DFT results

hafnium(IV) selenide [I-42d]; PBE; calculated band gap Eg: 2.0 eV; vs expt.: HfSe2 (CdI2-type layered hexagonal, P-3m1): band gap 1.22 eV (single crystal, 300 K, optical absorption)